DFT results

Compound	Space group	System	Functional	Remark	Result	measured
C15Bi2O15W3	P-1	at p = 0.5 GPa	vdW-DF3-opt2	doubtful: the cell isn't fully relaxed	theoretical E_g (direct) 1.988 eV	-
Mg6SSeTe4	P3m1	shear strain of +3.38% between the [0001] and [11-20] directions	DFT-LDA	-	theoretical E_g (direct) 1.655 eV	-
InB3AsSb3	Amm2	-	HSE06 hybrid DFT	-	theoretical E_g (direct) 0.632 eV; median of the optical transition energies 4.710 eV	-
C10H10Cl2CdN6O2	P-1	+2.4% (001) biaxial strain, out-of-plane dimension fixed	rVV10	-	theoretical E_g (direct) 2.502 eV	-
CsSrCO3F	P-6m2	(11-20) in-plane biaxial strain of -3%	rev-vdW-DF2	-	theoretical E_g (direct) 4.127 eV	-
MgGeO3	P21/m	under uniaxial strain of +1.5% in the [010] direction	r2SCAN meta-GGA	-	theoretical E_g (direct) 4.011 eV	unstrained MgGeO3 (Pbca): optical gap 5.68 eV (polycrystal, 295 K, diffuse reflectance)
ZrTiFe2Ir2In2	P-4m2	on the lattice of ZrTiFe2Ir2Al2	HSE06 hybrid DFT	doubtful	theoretical E_g (direct) 1.046 eV	-
Sc3Ag3Te2Se4	C2/m	shear strain of +2.25% between the [001] and [010] directions	HSEsol	-	theoretical E_g (direct) 1.752 eV	-